Simulation summary

Task: estimate the r2SCAN result for the (21-34) surface of AlV3O6 in R-3.
Answer: γ_surf 1.41 J/m2

Q: What does r2SCAN give for Sc5Hf4N6 in R-3m, No. 166?
A: The ΔEf is -1.73 eV atom⁻¹.

Task: estimate the r2SCAN result for BeZn5P4 in Pmmn, No. 59.
Answer: K0 80 GPa

Task: estimate the r²SCAN+rVV10 result for the (100) surface of Y5Ge4Se14 in P1 (remark: perhaps lowered by a distortion).
Answer: γ_surf 0.54 J/m2

Q: What does r²SCAN+rVV10, against HSE06's band edges give for a palladium dopant on a silver site (PdAg) in LiAgCdAl2S5 in C222, No. 21?
A: The position of the defect's donor level below E_CBM is 2.62 eV, the acceptor ionization energy is 2.12 eV, the energy separation between the deepest defect level and the nearest band edge is 1.20 eV, the E_peak of the acceptor emission is 1.37 eV and the defect capture barrier Eb (classical) is 0.63 eV.

Q: What does HSE06 give for alpha-GeSe?
A: The calculated Eg (direct) is 0.37 eV.
Experiment gives it a smallest direct gap of 1.15 eV (single crystal, room-temperature absorption).

Q: What does r2SCAN give for the (001) surface of Ba20OTe19 in P-1?
A: The H2 adsorption energy ΔE_ads in the molecular state from r2SCAN is -0.13 eV.

Task: estimate the r2SCAN result for Sc5GaN5 in P4/mmm.
Answer: magnetic moment per atom 0.00 Bohr magnetons per atom

Task: estimate the r2SCAN result for pyrochlore Hg2Ta2O7.
Answer: mean atomic volume 13.1 Å3/atom

Q: What does r²SCAN+rVV10 give for Ba5In4Sn4Br2 in R-3m?
A: The ΔEf is -1.06 eV atom⁻¹.

Task: estimate the r2SCAN result for Ta5B2C4 in Immm, No. 71.
Answer: E_surf for the lowest-energy termination of the most easily formed face in the C-rich limit 1.20 J/m2

Task: estimate the r2SCAN result for Re2Pt4N in P63/mmc.
Answer: magnetic moment per atom 0.00 Bohr magnetons per atom

Task: estimate the r²SCAN+rVV10, harmonic result for Mg2S2Cl3 in P-1, No. 2.
Answer: lowest Γ-point optical phonon frequency (r2SCAN, negative if imaginary) 64 cm⁻¹, largest vibrational wavenumber at the Brillouin-zone centre (r2SCAN, LO shift omitted) 502 cm⁻¹, lowest r2SCAN phonon frequency at zone-boundary points q = G/2 (negative if imaginary) 12 cm⁻¹, max. imag. phonon freq. (r2SCAN, listed as negative, 0 if none) 0 cm⁻¹, maximum phonon frequency (r2SCAN) 503 cm⁻¹ and phonon DOS centroid (r2SCAN) 214 cm⁻¹

Q: What does r²SCAN+rVV10 give for IrPO4 in Cmcm?
A: The mass per unit volume is 7.38 g/cc, the E_compound − E_competing phases is 64 meV atom⁻¹ and the cohesive energy per atom is 5.36 eV atom⁻¹.

Q: What does r2SCAN give for Hf4Ta2TlPbB8 in Imm2, No. 44?
A: The magnetic moment per atom is 0.00 Bohr magnetons per atom.

Task: estimate the r2SCAN result for K4Zn5W6O25 in R3, No. 146.
Answer: stabilization energy due to electron self-trapping 0.85 eV, electron polaron level depth (E_CBM − ε_pol) 2.11 eV and self-trapping energy of a metal- or metalloid-centered electron polaron 0.85 eV